## M-YTaO4 [C2/c]
LAK results
computed direct band gap: 4.961 eV
experiment: band gap 5.0 eV (transmittance)